Calculations on NiCo2Ca4C5 (C2/m) with r2SCAN yield a density of 3.55 g/cm³, an energy above competing phases of 67 meV/atom, a cohesive energy of 5.19 eV/atom and a states at Fermi level of 0.29 per eV per atom. Calculations on Sr2O2F2 (C2/m) with r2SCAN+rVV10 yield a formation energy of -3.21 eV/atom. Calculations on Ca4N2S (Pnma) (start: HSE06) with GW (G₀W₀@HSE06) yield a computed band gap of 3.45 eV. With HSE06, with r2SCAN's spin-orbit correction, we obtain for Ga2CuAsS2 (I-4m2) a computed band gap in the cell of 1.20 eV. With r2SCAN, we obtain for Co2Mn (P-3m1) a bulk modulus of 161 GPa. Calculations on Ga2PtPdLa (P4/nmm) with r2SCAN yield a formation energy of -1.00 eV/atom. Calculations on RhTi5Sb2 (I4/mcm) with r2SCAN yield a net magnetic moment of 0.00 μB/atom. Calculations on tetragonal sodium alanate with r2SCAN+rVV10 yield an energy to give off H2 of 0.31 eV per molecule. Calculations on the (11-20) facet of CoV8 (R-3) with r2SCAN yield a surface energy of 2.79 J/m2. With r2SCAN, we obtain for MnTi (Pm-3m) a density of 6.14 g/cm³, an energy above competing phases of -21 meV/atom, a cohesive energy of 4.08 eV/atom and a states at Fermi level of 0.87 per eV per atom. Calculations on alpha-Zn2V2O7 (C2/c) with G₀W₀@HSE06 yield a least direct gap by G0W0 from HSE06 of 4.98 eV and an excess of the least direct gap over the band gap by G0W0 from HSE06 of 0.12 eV. With r2SCAN, we obtain for Ra3Si4P6 (P21/m) an electronic permittivity by r2SCAN of 8.40. With r2SCAN, we obtain for the (110) facet of Al2GeTe (I-42d) an ionization energy of 5.04 eV. With r2SCAN+U, we obtain for GdVO3 (Pnma) a largest atomic moment of 6.84 μB, a magnetisation of 1.01 T and a lead of parallel spins over the best other order of -17 meV per magnetic atom. With r2SCAN, we obtain for the (101) surface of LaPtSi2 (Cmcm) a surface energy of 1.33 J/m2. Calculations on Ti6O (P-31c) with r2SCAN yield a volume of 15.2 Å³/atom. Experiment gives it a volume of 15.49 Å³/atom (diffraction). Calculations on CuC3N4H5S (P21/c) with r2SCAN+rVV10 yield a net magnetic moment of 0.00 μB/atom. Calculations on the (11-21) facet of ordered Zr0.25Ti0.75 (P63/mmc) with r2SCAN yield a surface energy of 2.11 J/m2. Calculations on Ag3PSe4 (Pmn21) with DD-r2SCANH with spin-orbit coupling yield an excess of the least direct gap over the band gap by DD-r2SCANH of 0.16 eV. Calculations on Rb2BaCl6 (P-1) with diffusion Monte Carlo on cohesion (with LDA's fixed nodes, against r2SCAN+rVV10) yield a correction by diffusion Monte Carlo to the cohesive energy of 0.01 eV per atom. With r2SCAN+U fit to orders, we obtain for Cu5O10As2 (P-1) (transition: Néel) a mean-field Néel temperature by the fit to orders of 102 K and a Curie-Weiss temperature by the fit to orders of -33 K. Calculations on GdFeO3-type VYO3 with r2SCAN+U yield a volume of 11.3 Å³/atom. In experiments on it, the volume is 11.14 Å³/atom (diffraction). Calculations on Ba3PbCl4F4 (P4mm) with HSE06 yield a computed least direct gap of 6.26 eV and a computed band gap with spin-orbit coupling of 5.17 eV. Calculations on Y2WO6 (yttrium oxytungstate) (P212121) with HSE06 yield a computed band gap of 4.82 eV. Calculations on AlPS4 (aluminum thiophosphate) (P222) with r2SCAN+rVV10 yield a formation energy of -0.67 eV/atom. With r2SCAN+U, we obtain for PbMn2O6 (P-31m) a computed least direct gap of 1.36 eV. Calculations on beta-zirconium nitride iodide with HSE06 yield a computed band gap of 1.48 eV. Calculations on K2PbO2 (potassium plumbite) (P-1) with r2SCAN+rVV10 yield a volume of 21.8 Å³/atom. With r2SCAN+DMFT at 600 K, we obtain for NaPr2RuO6 (P21/c) (double counting: following, kelvin: 600) (remark: 4f levels left out) a magnetic ions' share of the states at the poorer edge of the gap by DMFT, taken as 0 if there is no gap or a wide band sets it of 52 %. With r2SCAN, we obtain for AlNb3O9 (P-6c2) a density of 2.96 g/cm³, an energy above competing phases of 189 meV/atom and a cohesive energy of 6.52 eV/atom. With r2SCAN, we obtain for MnMoAs2 (Pmn21) a net magnetic moment of 0.77 μB/atom. Calculations on AlPt4Fe3 (Pmmm) with r2SCAN yield a shear modulus of 81 GPa and a Young's modulus of 216 GPa.